Calculated properties

## ZnMg₂S₃ in #193
HSE06+BSE results
n_BSE(589 nm): 2.524

## Sn₂Se₃S in #42, same cell size and shape as Pb₂Se₃S
HSE06 hybrid DFT results
calculated band gap Eg: 0.00 eV

## In₄Cu₂SbPS₄ in #21
HSE06 hybrid DFT results
calculated minimum vertical band gap: 0.595 eV

## Sn2Ge3S2Se3 in R3m, -2.25% uniaxial strain along [0001], other dimensions held
r2SCAN meta-GGA results
strain-induced change in total energy: 0.930 meV/atom
uniaxial stress (+ tensile, − compressive): -0.553 GPa

## IrPTe in #31
r2SCAN meta-GGA results
unit-cell edge length a: 3.852 Å
lattice parameter b: 4.947 Å
lattice constant c: 6.070 Å
mass density: 10.07 g/cm^3
average nearest-neighbor distance: 2.443 Å

## SnHg2Zn2Te5 in R3m
r2SCAN meta-GGA results
calculated band gap Eg: 0.39 eV

## Al₄GaP₅ in #82, (110) in-plane biaxial strain of +0.5%
DFT (PBEsol) results
wavenumber of the lowest-lying optical phonon at the Brillouin zone centre (negative if imaginary): 131.5 cm-1
ε∞ (isotropic average): 8.746
isotropically averaged refractive index n(λ → ∞): 2.958

## delta′-NbN in P63/mmc, -1.6% uniaxial strain along [0001]
SevenNet-l3i5 (machine-learned potential) results
remark: without LO-TO splitting
highest phonon wavenumber at q = 0 (without LO–TO splitting): 612 cm-1

## Mn₂PdNiLa₂Ge₄ in #21
HSE06 hybrid DFT results
calculated band gap Eg: 0.00 eV

## ZnTe in P63/mmc
LDA+SOC results
atomic volume: 22.3 A^3/atom
expt.: ZnTe (F-43m): volume = 28.08 Å³/atom (diffraction)

## SnSe2O6 in P21/c, +2.4% biaxial strain in the (100) plane, other dimensions held
revTPSS results
calculated band gap Eg: 3.34 eV

## B2 iron monoaluminide
DFT (PBEsol) results
net spin moment: 0.35 μB per atom

## Sc2Au2CuZnAl2 in P-4m2
HSE06 hybrid DFT results
atomic volume: 16.6 A^3/atom

## Sr2Sn3O8 in C2/m
DFT (PBEsol) results
atomic volume: 14.9 A^3/atom

## wurtzite-derived Mg₂PN₃
WC results
calculated band gap Eg: 3.69 eV
expt.: band gap = 5.3 eV (powder, N K-edge X-ray emission and absorption spectroscopy)

## In₂Ag₂SeS₃ in #6
HISS results
atomic volume: 25.8 A^3/atom